Within PBEsol, Ti5CrSn2O [Cm] is found to have a volume of 15.1 Å³ per atom. SbB2NAs2 [Imm2] (P = 1 GPa) was studied in r²SCAN+D3(BJ), where its volume equals 14.9 Å³ per atom. CdSnCl6 [R-3] was studied in SevenNet-0+D3(BJ) (machine-learned potential), where its volume equals 24.9 Å³ per atom. Within EAM (force field), CuAu5 [C2/m] is found to have a volume of 16.2 Å³ per atom. In4Ga2Se5S [P3m1] (uniaxially strained by +1.2% along [1-100]) was studied in r²SCAN+D3(BJ), where its volume equals 27.4 Å³ per atom. Within r²SCAN, RuPtNi4Si6 [Pmm2] is found to have a volume of 12.2 Å³ per atom. Within PBEsol, Ti2TaCr [P4/mmm] is found to have a volume of 15.2 Å³ per atom. Within PET-OMat-S (machine-learned potential), Mn2CSb [P63/mmc] is found to have a volume of 13.1 Å³ per atom. Within LDA, Ca3CuN2O [P4/mmm] (uniaxially strained by +2% along [001]) is found to have a volume of 14.3 Å³ per atom. NaLiTlPO4 [I-4] was studied in MACE-MPA-0 (machine-learned potential), where its volume equals 14.0 Å³ per atom. CaSi4O4 [I41/amd] was studied in BEEF-vdW, where its volume equals 21.9 Å³ per atom. Within PET-MAD-S 1.6 (machine-learned potential), BiNbO4 [I41/amd] is found to have a volume of 15.6 Å³ per atom. In experiments on BiNbO4 (P-1), the volume is 13.55 Å³/atom (diffraction). Within MACE-MPA-0 (machine-learned potential), BeZnHgSe3 [Cm] is found to have a volume of 23.3 Å³ per atom. Within HSE06, LaAlTiO5 [C2/c] (+1.5% biaxial strain in the (001) plane) is found to have a volume of 12.8 Å³ per atom. Fe2Rh5Cu [I4/mmm] was studied in PBEsol, where its volume equals 12.9 Å³ per atom. AlB2-type TaB2 [P6/mmm] (uniaxially strained by +3.6% along [11-20]) was studied in PBEsol, where its volume equals 9.2 Å³ per atom. Experimentally, unstrained TaB2 (P6/mmm) has a volume of 8.90 Å³/atom (diffraction). Y2IrPd3 [R-3m] (P = 4 GPa) was studied in HSE06, where its volume equals 17.9 Å³ per atom. BaRhIrSn2 [P4/nmm] was studied in LDA, where its volume equals 22.5 Å³ per atom. Fe3Ir4Si [I4/mmm] was studied in HSE06, where its volume equals 13.4 Å³ per atom. CdAl8 [I4/mmm] was studied in PBEsol, where its volume equals 16.9 Å³ per atom. Cd3ZnS3Te [P3m1] (P = 2 GPa) was studied in Stillinger-Weber (force field), where its volume equals 24.7 Å³ per atom. CaSnS2 [P4/mmm] was studied in vdW-DF-cx, where its volume equals 23.8 Å³ per atom. Within r²SCAN, orthorhombic Ca2Sn is found to have a volume of 32.0 Å³ per atom. Within PBEsol, Sb7O5F11 [C2] (P = 7.5 GPa) is found to have a volume of 12.8 Å³ per atom. NpGa3 [P4/mmm] was studied in PET-OMat-S (machine-learned potential) (remark: not the ground state), where its volume equals 19.5 Å³ per atom. Ni3Fe [Pmmn] (-3% isotropic strain within the (001) plane) was studied in SevenNet-0 (machine-learned potential), where its volume equals 10.6 Å³ per atom. Measurements on unstrained Ni3Fe (Pm-3m) find a volume of 11.14 Å³/atom (diffraction). As2SSe2 [R-3m] (P = 8 GPa) was studied in CHGNet 0.3.0+D3(BJ) (machine-learned potential), where its volume equals 19.3 Å³ per atom. Within PET-OMAD-S+D3(BJ) (machine-learned potential), O1-NiO2 [P-3m1] (uniaxially strained by -1.6% along [1-100]) is found to have a volume of 9.7 Å³ per atom. Hf4SnSe6Te4 [P3m1] was studied in rev-vdW-DF2, where its volume equals 27.3 Å³ per atom. Within PBEsol, K3NaNb4O12 [Im-3m] is found to have a volume of 12.6 Å³ per atom. Within CAM-B3LYP, RbAgC2 [P4/mmm] is found to have a volume of 27.9 Å³ per atom. Within HSE06, Mg2GaBiO6 [R3] is found to have a volume of 10.9 Å³ per atom.